Calculated properties

Au1 Cu2 Sn1 (space group F-43m, #216) | PET-MAD-S 1.6 (machine-learned potential) | V/N: 16 Å³ per atom
Rb2TaNbO6 (space group Fm-3m) | WC | V/N: 13 Å³ per atom
Fe1 Mn1 Ni2 (space group Imm2, #44), (001)-plane biaxial strain: +1% | PBEsol | V/N: 11 Å³ per atom
double perovskite Sr2FeCoO6 (space group Fm-3m) | PBE | net magnetization: 0.6 μB/atom [expt.: SrFe0.5Co0.5O3 (alloy, Pm-3m): saturation moment per atom 0.604 μB]
Bi1 Sb1 (space group R3m, #160), +1.5% [0001] uniaxial strain | MACE-MPA-0 (machine-learned potential) (remark: doubtful: it relaxed to a cell whose proportions differ from the given one's by over 8%; without LO-TO splitting) | highest Γ-point phonon frequency: 136 cm⁻¹
Ga4 In4 S1 Se7 (space group P3m1, #156), (0001)-plane biaxial strain: -0.75% | PBEsol+D3 | directional harmonic mean hole mass ⟨1/mh*⟩⁻¹: 0.436 mₑ
C4 S1 Se1 Te2 Tl8 (space group R3m, #160), (11-20)-plane biaxial strain: +1% | HSE06 | calculated bandgap energy: 0.2 eV
Al1 B1 N2 (space group R3m, #160), (0001)-plane biaxial strain: -2% | PET-OMat-S (machine-learned potential) (remark: without LO-TO splitting) | highest Γ-point phonon frequency: 1005 cm⁻¹